When Ba2Sr3CdO6 in Pmm2, orthorhombic is calculated with SevenNet-l3i5 (machine-learned potential), the mean atomic volume is 18.4 Å^3/atom.
When a TiTa2Si6(001) slab in C222, orthorhombic (13.2 Å film) is calculated with PBE, the WF is 4.13 eV.
When a sheet of MoSeTe in P-3m1 (2 layers) is calculated with HSE06@PBE, the calculated E_gap is 1.44 eV.
We ran r2SCAN on a Ga_Ge center in ThGeSe in I4/mmm, tetragonal (1 in 10) (remark: doubtful) and found that its electronic density of states near the Fermi level (within about 0.4 eV) is 0.247 states/eV per atom.
We ran r2SCAN on an ordered In0.75Ga0.25Te(100) slab in I-42m, tetragonal (8.2 Å film) and found that its conduction band minimum below the vacuum level is 4.46 eV.
We ran r2SCAN on a neutral V_B center in LaRh3B2 in P6/mmm, hexagonal (36-atom cell, from the pure elements) and found that its defect formation enthalpy ΔHf is 0.71 eV.
We ran PBE+D3 on an atomically thin sheet of Sb2Se2Te in R3m, rhombohedral (3 layers) (remark: doubtful: the gap is so narrow that the bands may be crossed or inverted) and found that its calculated E_gap is 0.09 eV.
When the (010) surface of IrNiSi2 in Pmc21 (11.9 Å film) is calculated with PBE, the electronic density of states near the Fermi level (within about 0.2 eV) is 0.351 states/eV per atom.
We ran LDA on a neutral V_Ba center in matlockite-type BaFCl in P4/nmm, tetragonal (24-atom cell, from the pure elements) (remark: doubtful: it includes the strain energy of another functional's geometry) and found that its defect formation enthalpy ΔHf is 11.70 eV.
When an atomically thin sheet of WSeTe is calculated with HSE06@PBE (remark: doubtful), the IP is 5.41 eV.
We ran PBE on Zr2OsCu in P4/mmm, tetragonal and found that its elastic Debye temperature θD is 305.7 K.
Measurements on Au (Fm-3m) find a volume of 16.88 Å³/atom (293 K, diffraction). When Au is calculated with r2SCAN, the mean atomic volume is 17.5 Å^3/atom.